Calculated properties

Zr2Co2Ga3Al7 (Pma2), pH: 7 / a Pourbaix diagram (r2SCAN, with tabulated energies of ions and oxides) / energy above the Pourbaix hull at pH = 7 and E = 0 V 2.96 eV per atom / fraction of non-O, non-H atoms dissolved or released as gas at pH 7 and 0 V 14 % / PBR based on oxygen-containing solid products (pH 7, 0 V) 2.2
W2Be3Si (P4332), pH: 7 / a Pourbaix diagram (r2SCAN, with tabulated energies of ions and oxides) / energy above the Pourbaix hull at pH = 7 and E = 0 V 2.47 eV per atom / fraction of non-O, non-H atoms dissolved or released as gas at pH 7 and 0 V 33 % / PBR based on oxygen-containing solid products (pH 7, 0 V) 1.4